| Formula | Symmetry | Method | Atomic volume [Å^3/atom] | experimental value |
|---|---|---|---|---|
| orthorhombic Ru1 Y3 | Pnma, No. 62 | CHGNet 0.3.0 (machine-learned potential) | 26.9 | - |
| cubic BAs | F-43m | DFT-LDA | 13.2 | volume 13.63 Å³/atom (diffraction) |
| Al2CS | P3m1 | GGA-PBE | 15.8 | - |
| monoclinic Co1 Ni1 Si4 | C2/m, No. 12 | r²SCAN | 12.6 | - |